Simulation summary

magnesium cadmium zinc sulfide (MgCd2Zn3S6) in P3m1, trigonal, ordering with P3m1 symmetry, 21% of pairs unlike | DFT-HSE06 | average volume per atom: 22.2 Å3/atom
Mg2In4AlZnSn4 in I222, orthorhombic, ε_biax = -1.5% in the (010) plane | DFT-PBEsol | average volume per atom: 23.8 Å3/atom
In3B3N4As2 in Amm2, orthorhombic | r²SCAN+D3(BJ) | average volume per atom: 16.5 Å3/atom
Ta-Pd compound TaPd in P4/mmm, tetragonal | DFT-r2SCAN | average volume per atom: 16.0 Å3/atom
Ca4P2ClI in R-3m, rhombohedral | DFT-HSE06 | average volume per atom: 27.8 Å3/atom
rubidium potassium silver chloride (RbKAg2Cl6) in P-1, triclinic, 4 GPa | DFT-PBEsol | average volume per atom: 23.0 Å3/atom
K3Ag3SbAs in R3m, rhombohedral, 4.5 GPa | DFT-HSE06 | average volume per atom: 26.2 Å3/atom
BiPO4 in I4_1/amd, tetragonal | MACE-MPA-0 (machine-learned potential) | average volume per atom: 13.4 Å3/atom [measured: BiPO4 (P21/m): volume 13.44 Å³/atom (diffraction)]